formula	space group	system	expt.	theory	remark	result
CoB (cobalt monoboride)	Pnma, orthorhombic	-0.75% biaxial strain in the (001) plane	unstrained CoB (Pnma): volume = 7.86 Å³/atom (diffraction)	CHGNet 0.3.0 (machine-learned potential)	-	atomic volume 7.7 Å^3/atom
VW intermetallic	Cmmm, orthorhombic	-2% biaxial strain in the (001) plane	-	DFT (r2SCAN)	-	density of states at the Fermi energy 0.848 states/eV per atom; mean Fermi velocity ⟨vF⟩ 5.305 10⁵ m/s
Ni2AuPb intermetallic	Fm-3m, cubic	-	-	MACE-MPA-0 (machine-learned potential)	-	formation energy 0.14 eV atom⁻¹
Cs2MoNaF6 (cesium molybdenum sodium fluoride)	Fm-3m, cubic	+1.2% biaxial strain in the (111) plane	-	DFT-PBE	-	lattice parameter a 9.047 Å; D_calc 4.475 g/cm3; avg. NN distance rNN 2.340 Å; minimum first-shell distance around Mo 2.086 Å; distance from molybdenum to the furthest atom in its first coordination sphere 2.086 Å; relative change in the (111) interplanar spacing -0.823 %
MnZn4S5	P3m1	-2.4% biaxial strain in the (11-20) plane	-	DFT-PBE	-	net magnetization 0.50 μB per atom
Nb4CN3	R-3m, rhombohedral	-	-	DFT-PBEsol	-	density of states N(E) averaged over approximately EF ± 0.2 eV 0.418 states/eV per atom
ordered CdSe0.5Te0.5	R-3m, rhombohedral	-	-	PW91	-	density of states N(E) averaged over approximately EF ± 0.2 eV 0.316 states/eV per atom; mean Fermi velocity ⟨vF⟩ 4.467 10⁵ m/s
BaCaYBiO6	F-43m, cubic	on the lattice of BaCaYNbO6	-	DFT-PBE	-	avg. NN distance rNN 2.254 Å; average distance from the Bi site to its 6 nearest neighbors 2.061 Å
Zr2Ru2AsP	P-6, hexagonal	-	-	r2SCAN+rVV10	doubtful: it includes the strain energy of another functional's geometry	formation energy -1.07 eV atom⁻¹
YAH (yttrium monoaluminate)	-	-	-	GW (G0W0@PBE)	-	computed minimum vertical band gap 5.918 eV
TiSn3S2Se6	P3m1, trigonal	-	-	PBE+D3(BJ)	-	lattice parameter a 3.730 Å; cell parameter along the c axis 23.68 Å; D_calc 5.482 g/cm3; avg. NN distance rNN 2.639 Å; minimum first-shell distance around Sn 2.605 Å; distance from tin to the furthest atom in its first coordination sphere 2.702 Å
Sc2CoRuO6 (scandium cobalt ruthenium oxide)	C2/m, monoclinic	-	-	DFT-PBE	-	atomic volume 11.0 Å^3/atom
Pd2Ge (palladium germanide)	P63/mmc, hexagonal	on the lattice of Ni2Ge	-	DFT (LDA)	-	density of states N(E) averaged over approximately EF ± 0.2 eV 0.362 states/eV per atom
ordered Mg0.4Hg0.6S	Imm2, orthorhombic	-	-	DFT-PBEsol	-	formation energy -0.66 eV atom⁻¹
ordered GaP0.5As0.5	P-4m2, tetragonal	-	-	revTPSS	-	hole effective mass (harmonic mean over directions) 0.163 m₀
Mg2GeSiN4	Pc	+1.5% uniaxial strain along [010]	-	DFT-PBE	-	atomic volume 11.5 Å^3/atom
Zr2AlC MAX phase	P63/mmc	-1% uniaxial strain along [0001]	-	WC	-	density of states N(E) averaged over approximately EF ± 0.2 eV 0.348 states/eV per atom
RuCoPtSi6 (ruthenium cobalt platinum silicide)	Fmm2, orthorhombic	-	-	DFT-PBE	-	density of states N(E) averaged over approximately EF ± 0.4 eV 0.380 states/eV per atom
β-trisilicon tetranitride	-	started as P63	formation enthalpy = -828 kJ/mol (powder, 298.15 K, fluorine combustion calorimetry)	DFT-PBE	doubtful: it includes the strain energy of another functional's geometry	formation energy -1.09 eV atom⁻¹
BaCaHf2O6 (barium calcium hafnium oxide)	Pmm2, orthorhombic	-	-	MACE-MPA-0 (machine-learned potential)	without LO-TO splitting	highest-frequency Γ mode without LO–TO splitting 773 cm⁻¹
C15 ZrFe2	-	-	net moment = 1.15 μB/atom (at 4.2 K, from the saturation magnetisation, on a single crystal)	DFT-PBEsol	-	net magnetization 0.97 μB per atom
SrCaSn2O6	Fm-3m	at 7.5 GPa	-	DFT-PBEsol	-	computed band gap 2.17 eV
Li2TaNbO6 (lithium tantalum niobium oxide)	R-3, rhombohedral	-	-	DFT-PBEsol	-	electron effective mass m* 0.60 m₀
HfZr2TaMo2 intermetallic	Imm2, orthorhombic	-	-	DFT-PBEsol	-	density of states N(E) averaged over approximately EF ± 0.2 eV 1.070 states/eV per atom
Ge3Si	P-3m1	-	-	PET-OMAD-S (machine-learned potential)	-	atomic volume 22.0 Å^3/atom
BiSbS3	R3m, rhombohedral	-	-	HSE06@PBE	-	computed minimum vertical band gap 0.809 eV
wurtzite cadmium(II) sulfide	P63mc, hexagonal	-	-	DFT-PBE	-	energy difference ΔE with respect to the zincblende phase -1.19 meV per atom
TlI (thallous iodide)	-	2D slab, +6% biaxial strain in its plane	-	DFT (LDA)	without LO-TO splitting	highest-frequency Γ mode without LO–TO splitting 105 cm⁻¹
Pt6Ge2Si	P-62m, hexagonal	+2% uniaxial strain along [1-100]	-	DFT-PBE	-	density of states N(E) averaged over approximately EF ± 0.2 eV 0.222 states/eV per atom; elastic strain energy 1.630 meV per atom; uniaxial stress σ (positive in tension) 1.669 GPa
Au3Pd3Sn2	Pm	-	-	PET-OMat-S (machine-learned potential)	without LO-TO splitting	highest-frequency Γ mode without LO–TO splitting 179 cm⁻¹
ScZnAlO4 (scandium zinc aluminum oxide)	R3m, rhombohedral	-3% biaxial strain in the (0001) plane, other dimensions held	-	rigid-ion Morse (force field)	without LO-TO splitting	highest-frequency Γ mode without LO–TO splitting 844 cm⁻¹
SnAl2	Immm	+1.6% biaxial strain in the (010) plane	-	PET-OMAD-S (machine-learned potential)	-	atomic volume 20.2 Å^3/atom